{"compound": "B1 lead telluride", "method": "GFN1-xTB (tight binding)", "V/N [Å3/atom]": 30.2, "observed": "volume = 33.60 Å³/atom (diffraction)"}
{"compound": "B6N5P", "space_group": "Cm", "system": "+2% biaxial strain in (010), no Poisson relaxation", "method": "DFT-PBEsol", "computed band gap [eV]": 0.95}
{"compound": "Al8Se5S3", "space_group": "P3m1", "method": "PBEsol+D3", "computed smallest direct gap [eV]": 2.130}
{"compound": "MgZnSn2O6", "space_group": "R3", "method": "DFT (r2SCAN)", "remark": "doubtful: it includes the strain energy of another functional's geometry", "ΔE_f [eV per atom]": -2.08}
{"compound": "In2AsSb", "space_group": "P3m1", "method": "optB88-vdW", "ΔE_f [eV per atom]": -0.14}
{"compound": "Fe3AlSi", "space_group": "Pm-3m", "method": "LAK", "largest on-site spin moment [μB]": 2.478}
{"compound": "MoNiSi", "space_group": "F-43m", "method": "DFT-PBE", "magnetization M [Bohr magnetons per atom]": 0.49}
{"compound": "BaSrTbTaO6", "space_group": "F-43m", "method": "hybrid DFT (HSE06)", "magnetization M [Bohr magnetons per atom]": 0.60}